First-principles data

## InGa3Al2N6 [P3m1]
PBEsol results
polycrystalline shear wave velocity: 4.173 km/s
Debye temperature from elastic constants: 609.2 K

## Ir2GeSb [Pmc21, no. 26]
PBEsol results
wavenumber of the lowest-lying optical phonon at the Brillouin zone centre (negative if imaginary): 68.98 cm^-1
electron-phonon mass enhancement parameter λ: 0.205
electron MFP at 300 K: 13.59 nm

## BaSnV2O8 [P-3m1, no. 164]
PBEsol results
wavenumber of the lowest-lying optical phonon at the Brillouin zone centre (negative if imaginary): -40.91 cm^-1
mean electronic dielectric constant ε∞: 3.625
static refractive index n(0) averaged over directions: 1.904
optical birefringence (extraordinary minus ordinary): -0.062

## cinnabar (HgS)
rev-vdW-DF2 results
calculated band-gap energy: 1.2 eV
experiment: band gap = 2.1 eV (cinnabar (alpha), direct)

## VW3CN3 [Amm2, no. 38], on the lattice of NbW3CN3
HSE06 results
calculated band-gap energy: 0.0 eV

## Ag2Se [Cmcm]
HSE06 results
DOS near EF (about ±0.2 eV): 0.077 states/eV per atom

## VPd2Ag [P4/mmm, no. 123]
HSE06 results
B0: 156 GPa

## CsO [Cmce, no. 64]
r²SCAN results
V/N: 26 A^3/atom
experiment: CsO (Immm): volume = 26.11 Å³/atom (diffraction)

## Nb4Ni [Fmmm]
HSE06 results
wavenumber of the lowest-lying optical phonon at the Brillouin zone centre (negative if imaginary): 71.58 cm^-1

## HfTi2Si6 [C222, no. 21]
AM05 results
V/N: 14 A^3/atom

## Ag2Pt3Zn [P4/mmm]
HSE06 results
wavenumber of the lowest-lying optical phonon at the Brillouin zone centre (negative if imaginary): 50.36 cm^-1

## GaScAl3N5 [P1, no. 1]
PET-MAD-S 1.6 (machine-learned potential) results
E_f: -1.5 eV atom⁻¹

## NaLiSc2Te4 [I-4, no. 82]
PBEsol results
V/N: 35 A^3/atom

## MnRu [P4/mmm, no. 123]
WC results
magnetic moment: 0.0 μB/atom

## C15 HfV2
PET-OMat-S (machine-learned potential) results
wavenumber of the lowest-lying optical phonon at the Brillouin zone centre (negative if imaginary): 61.33 cm^-1

## HfNi6Ga [P4/mmm]
PET-OMat-S (machine-learned potential) results
E_f: -0.4 eV atom⁻¹

## Al2SSe2 [I41md, no. 109]
rev-vdW-DF2 results
B0: 28 GPa

## AlTaW4 [Cmmm, no. 65]
HSE06 results
wavenumber of the lowest-lying optical phonon at the Brillouin zone centre (negative if imaginary): 121.7 cm^-1

## LaCo3Pd2 [Cmmm], -3% uniaxial strain along [010], other dimensions held
PBEsol results
DOS near EF (about ±0.2 eV): 1.006 states/eV per atom
spin polarisation in the vicinity of the Fermi level: -63.83 %
maximum site-projected spin moment: 1.537 μ_B
energy relative to the unstrained structure: 10.61 meV per atom
stress along the uniaxial loading direction (positive for tension): -7.410 GPa

## Zr3Sc3Ru2Rh4 [I4/mmm, no. 139]
HISS results
V/N: 17 A^3/atom

## Pb3Zn2S3Te2 [R3m, no. 160]
r²SCAN results
E_f: -0.5 eV atom⁻¹

## SrAs3 [C2/m, no. 12], on the lattice of BaAs3
HISS+SOC results
remark: doubtful
calculated smallest direct gap: 0.405 eV

## SnO2 [I-4, no. 82]
PBEsol results
static dielectric constant κ: 6
experiment: SnO2 (cassiterite, P42/mnm): static permittivity = 14 (natural mineral, dielectric-liquid separation method)

## Ca2RhNiZn [Imm2, no. 44]
HISS results
Debye temperature from elastic constants: 305.8 K

## BaCuIn3 [I-4m2, no. 119]
PBEsol results
volumetric mass density: 6.947 g/cm^3
mean NN distance: 2.961 angstrom
unit-cell parameter a: 4.697 angstrom
c lattice constant: 11.82 angstrom
⟨dNN⟩ (Cu site, 4-fold coordination): 2.796 angstrom

## ZrTi2O6 [Cm, no. 8]
PBEsol results
remark: without LO-TO splitting
highest-frequency Γ mode without LO–TO splitting: 791 cm^-1

## WVSe2Te2 [P3m1]
PBEsol results
magnetic moment: 0.1 μB/atom

## In2Al5As4P3 [R3m, no. 160]
PBEsol results
me*: 0.34 m_e

## Cu3AlNi2 [P3m1, no. 156], on the lattice of Ru3AlNi2
HISS results
magnetic moment: 0.2 μB/atom

## BaMg4La [F-43m, no. 216]
PBEsol results
B0: 30 GPa

## Sr2Au [I4/mcm]
PBEsol results
DOS near EF (about ±0.2 eV): 0.838 states/eV per atom
Hill shear modulus: 12.78 GPa
Young's modulus (Voigt–Reuss–Hill average): 33.40 GPa
C11: 53.48 GPa
C12: 18.45 GPa
C13: 18.13 GPa

## AgAl3Bi2Te2 [P-4m2, no. 115]
r²SCAN results
calculated smallest direct gap: 0.459 eV